First-principles data

Crystal; Space group; Functional; Volume per atom [Å³/atom]; experiment
Hf3NbN3; R3m; r2SCAN; 13.0; -
MgZnSe2; Pna21; HSE06; 24.8; -
Ti2TaAl3; Pmmm; LDA; 15.6; -
CaS; P63/mmc; MACE-MPA-0 (machine-learned potential); 23.7; CaS (Fm-3m): volume = 23.03 Å³/atom (diffraction)